Computed values

## KSnSb (potassium tin antimonide) (space group P6$_{3}$mc)
r2SCAN+rVV10 results
mean atomic volume: 36.3 Å^3/atom
expt.: volume = 35.89 Å³/atom (diffraction)